When hexagonal CoCu (space group P-6m2) is calculated with GGA-PBEsol, the mean atomic volume is 11.0 Å3/atom.
When monoclinic ZrTiGe2Si2 (space group C2) is calculated with GGA-PBEsol, the mean atomic volume is 15.9 Å3/atom.
We ran GGA-PBEsol on fct CoPt and found that its mean atomic volume is 13.0 Å3/atom. As measured, it has a volume of 13.34 Å³/atom (diffraction).
When monoclinic YInScAlN4 (space group P2/m) is calculated with r²SCAN, the mean atomic volume is 11.7 Å3/atom.
When triclinic Si3GeN4O2 (space group P1) is calculated with GGA-PBEsol, the mean atomic volume is 12.4 Å3/atom.
We ran DFT-LDA on orthorhombic WCu (space group Cmme) and found that its mean atomic volume is 13.4 Å3/atom.
We ran PET-OMat-S (machine-learned potential) on Sn6Ge3PbSi2 (space group C2) and found that its mean atomic volume is 30.8 Å3/atom.
When monoclinic Hf7TiC5 (space group Cm) is calculated with SevenNet-l3i5 (machine-learned potential), the mean atomic volume is 15.1 Å3/atom.
We ran PET-OMAD-S (machine-learned potential) on orthorhombic Hg3ZnS2Se2 (space group Pmm2) and found that its mean atomic volume is 25.3 Å3/atom.
We ran GGA-PBEsol on hexagonal MnCoGe (space group P63/mmc) and found that its mean atomic volume is 11.7 Å3/atom.
We ran PET-OMat-S (machine-learned potential) on orthorhombic WNb (space group Cmmm) and found that its mean atomic volume is 17.1 Å3/atom.
When rhombohedral Hf2Zr2C3N (space group R-3m) is calculated with PET-MAD-S 1.6 (machine-learned potential), the mean atomic volume is 12.6 Å3/atom.
When orthorhombic GeSi3O8 (space group Immm) is calculated with GGA-PBE, the mean atomic volume is 8.5 Å3/atom.
When monoclinic CdZn3O4 (space group Cm) is calculated with GGA-PBE, the mean atomic volume is 13.3 Å3/atom.
When LiC (space group Immm) is calculated with MACE-MPA-0+D3(BJ) (machine-learned potential), the mean atomic volume is 11.3 Å3/atom. Experimentally, it has a volume of 11.99 Å³/atom (diffraction).
When tetragonal Ti2AgZn (space group P4/mmm) is calculated with GGA-PBEsol, the mean atomic volume is 15.6 Å3/atom.
When alpha-cristobalite SiO2 is calculated with MACE-MPA-0 (machine-learned potential), the mean atomic volume is 15.5 Å3/atom. Measurements on SiO2 (P41212) find a volume of 14.35 Å³/atom (diffraction).
When delafossite CuYO2 (space group R-3m) is calculated with GGA-PBE, the mean atomic volume is 15.8 Å3/atom.
We ran GGA-PBE on monoclinic CaMgC4 (space group Cm) and found that its mean atomic volume is 14.3 Å3/atom.
When Al2InB3Sb6 (space group Cm) is calculated with PET-OMat-S (machine-learned potential), the mean atomic volume is 25.0 Å3/atom.
When tetragonal PbSnTe2 (space group P4/mmm) is calculated with CHGNet 0.3.0 (machine-learned potential), the mean atomic volume is 34.2 Å3/atom.
We ran SevenNet-0+D3(BJ) (machine-learned potential) on chalcopyrite MgGeAs2 and found that its mean atomic volume is 24.5 Å3/atom.
We ran MACE-MPA-0 (machine-learned potential) on cubic CaZnMn4Se8 (space group F-43m) (remark: not the ground state) and found that its mean atomic volume is 23.7 Å3/atom.
We ran CHGNet 0.3.0 (machine-learned potential) on rhombohedral CdZnO2 (space group R3m) and found that its mean atomic volume is 14.7 Å3/atom.
We ran DFT-LDA on trigonal MgAl2 (space group P-3m1) and found that its mean atomic volume is 17.7 Å3/atom.
We ran MACE-MPA-0 (machine-learned potential) on tetragonal SrRu2As2 (space group I4/mmm) and found that its mean atomic volume is 20.3 Å3/atom.
When half-Heusler YNiSb is calculated with RPBE, the mean atomic volume is 21.7 Å3/atom. As measured, it has a volume of 20.96 Å³/atom (diffraction).
We ran GGA-PBEsol on TiNbC2 (space group P2/m) and found that its mean atomic volume is 10.5 Å3/atom.
When CdZnSe2 (space group P3m1) is calculated with GGA-PBE, the mean atomic volume is 26.5 Å3/atom.
We ran GGA-PBE on AuCu3Sn4 (space group C2/m) and found that its mean atomic volume is 20.5 Å3/atom.
When monoclinic BeGa2O4 (space group P21/m) is calculated with r²SCAN, the mean atomic volume is 11.2 Å3/atom.
When trigonal MgCd2ZnO4 (space group P3m1) is calculated with GGA-PBEsol, the mean atomic volume is 14.0 Å3/atom.